| Crystal | Symmetry | Case | Functional | Remark | Result | measured |
|---|---|---|---|---|---|---|
| AgNpCsS3 | Cmcm | (001) in-plane biaxial strain of +3.6%, no out-of-plane cell relaxation | vdW-DF2 | - | N(E) within ~0.4 eV of E_F 0.587 states/eV per atom; electron spin polarization in an energy window around E_F 99.99 %; largest atomic spin magnetic moment 3.217 μ_B | - |
| CdLi2GeS3Se | Cm | - | SCAN | doubtful | harmonic mean of the directional hole effective masses 1.491 m₀ | - |
| Ti3Cu4SiGe | P-62m | - | r²SCAN | - | calculated density 6.676 g/cm^3; nearest-neighbor distance averaged over all atoms 2.429 Å; lattice parameter along the a axis 6.116 Å; lattice parameter c 7.654 Å | - |
| PbHgY | P63mc | - | HSE06 | - | N(E) within ~0.2 eV of E_F 0.405 states/eV per atom | - |
| Zr3Co4Ge4 | Immm | - | GGA-PBEsol | - | E_form -0.72 eV/atom | - |
| FeSi-type RuSi | P213 | +2.4% uniaxial strain along [110] | GGA-PBEsol | - | strain energy 6.658 meV/atom; uniaxial stress (tension positive) 6.838 GPa | - |
| ordered Al0.5Ga0.5PTe2Se2 | P1 | +1% uniaxial strain parallel to [100] | MACE-MPA-0 (machine-learned potential) | - | atomic volume 31.6 Å³/atom | - |
| IrZnCl6 | R-3 | - | r²SCAN | - | calculated density 4.652 g/cm^3; nearest-neighbor distance averaged over all atoms 2.351 Å; lattice parameter along the a axis 5.998 Å; lattice parameter c 16.16 Å; average Cl-site bond length (2 nearest neighbors) 2.401 Å | - |
| InCo3Fe2 | C2/m | - | PET-OMat-S (machine-learned potential) | - | polycrystalline shear modulus in the Voigt-Reuss-Hill approximation 47.92 GPa; Young's modulus E in the Hill approximation 129.8 GPa; ν (Hill average) 0.354; longitudinal wave speed c_L in a polycrystal 4.935 km s⁻¹; v_t (polycrystal) 2.344 km s⁻¹; Debye temperature from elastic constants 335.6 K | - |
| V2Bi3ScO9 | C2/m | - | GGA-PBEsol | - | atomic volume 12.5 Å³/atom | - |
| full-Heusler SnPd2Mn | - | - | GGA-PBEsol | - | atomic volume 15.8 Å³/atom | volume = 16.25 Å³/atom (diffraction) |
| C6H3Cl3 | C2/c | at 4 gigapascals | PET-OMAD-S+D3(BJ) (machine-learned potential) | - | atomic volume 11.3 Å³/atom | - |
| Bi8Te3 | R-3m | -1.5% biaxial strain in the (0001) plane, other dimensions held | HSE06 | - | calculated energy band gap 0.00 eV | - |
| ordered MgZr0.5Ti0.5O3 | R3 | (11-20) in-plane biaxial strain of +2.4% | r²SCAN | - | harmonic mean of the directional hole effective masses 1.932 m₀; strain energy 10.85 meV/atom; average in-plane normal stress (+ tensile, − compressive) 6.732 GPa | - |
| Cs3PSeS2 | Cc | - | vdW-DF3-opt1 | doubtful | harmonic mean of the directional hole effective masses 2.178 m₀ | - |
| Sn4Au3CuLa2 | P-4m2 | (110) in-plane biaxial strain of -1.6% | GGA-PBEsol | - | N(E) within ~0.2 eV of E_F 0.384 states/eV per atom; strain energy 5.423 meV/atom; average in-plane normal stress (+ tensile, − compressive) -2.247 GPa | - |